DFT results

According to r²SCAN, tetragonal Na₂Fe₂OS₂ [I4/mmm] (remark: doubtful: the run may have ended in a false, metastable or unconverged electronic or spin state) has a theoretical energy gap of 0.00 eV.

At the HSE level, monoclinic Cs₂Au₂Zn₂TeSe₃ [Cm] shows a theoretical energy gap of 2.70 eV.

According to PBEsol+SOC, trigonal Al₃PSb₂ [P3m1] (remark: doubtful: the gap is so narrow that the bands may be crossed or inverted) has a theoretical energy gap of 0.09 eV.

At the M06-SX level, rhombohedral SrLaAsS [R3m] (+5.4% shear strain between [11-20] and [0001]) shows a theoretical energy gap of 1.32 eV.

At the rVV10 level, cubic Na (elemental sodium) [Im3̄m] (-1.5% biaxial strain in the (111) plane) shows a theoretical energy gap of 0.00 eV. In experiments on unstrained Na (bcc, Im-3m), the band gap is 0 eV (a metal, no gap).

According to DD-r2SCANH+SOC, rhombohedral In₄SiGe₃O₁₄ [R3̄m] has a theoretical energy gap of 4.20 eV.

At the GW (G₀W₀@PBEsol) level, WS2 [P63/mmc] (on the lattice of WSe2) shows a theoretical energy gap of 1.09 eV. When unstrained WS2 (layer-type, P63/mmc) is measured, the band gap is 1.35 eV.

According to GGA-PBEsol, monoclinic In₂GaPAs₂ [Cm] has a theoretical energy gap of 0.00 eV.

At the HSE12s level, trigonal ScGe₂InSe₅ [P3m1] (on the lattice of ScGe2BiSe5) shows a theoretical energy gap of 0.00 eV.

At the HSE level, NaTlCdS2 [C2/m] shows a theoretical energy gap of 1.95 eV.

At the HSEsol level, rhombohedral Ti₃N₄ (trititanium tetranitride) [R3̄m] shows a theoretical energy gap of 0.48 eV. As measured, Ti3N4 (phase not stated) has an optical gap of 0.93 eV.

At the PBEsol+SOC level, cubic ScZn₅ [F4̄3m] (on the lattice of ScCu5) shows a theoretical energy gap of 0.00 eV.

At the HSE level, HfIrBi [F-43m] (on the lattice of HfCoBi) shows a theoretical energy gap of 1.28 eV.

According to TPSS, cubic NiSi (nickel monosilicide) [P2₁3] (on the lattice of NiGe) has a theoretical energy gap of 0.00 eV. When unstrained NiSi (Pnma) is measured, the band gap is 0 eV (a metal, no gap).

According to HISS+SOC, InSb3SSe5 [Cm] has a theoretical energy gap of 0.99 eV.

At the HISS level, La3YSc4Sb4 [I4mm] (+5.4% shear strain between [001] and [100]) shows a theoretical energy gap of 0.00 eV.

At the HISS level, tetragonal In₄SnGeS₂ [I4̄] shows a theoretical energy gap of 0.75 eV.

At the rev-vdW-DF2 level, rhombohedral NaAgYInI₆ [R3] (+2% biaxial strain in the (0001) plane, other dimensions held) shows a theoretical energy gap of 2.33 eV.

According to DD-PBE0, calcite calcium carbonate has a theoretical energy gap of 9.09 eV.

At the r2SCAN0 level, TiSi2C3 [P3m1] (at 5 GPa) shows a theoretical energy gap of 2.83 eV.

At the r2SCAN+D3(BJ)-ATM level, monoclinic BaSrBi₂S₅ [Cm] shows a theoretical energy gap of 1.71 eV.

According to DFT-LDA, trigonal Li₂BaCaAs₂ [P3̄m1] has a theoretical energy gap of 0.53 eV.

According to vdW-DF2, orthorhombic SrSn₄Se₂S₃ [Imm2] has a theoretical energy gap of 0.68 eV.

At the HSE level, tetragonal SrLa₂Te₂F₄ [I4/mmm] shows a theoretical energy gap of 1.36 eV.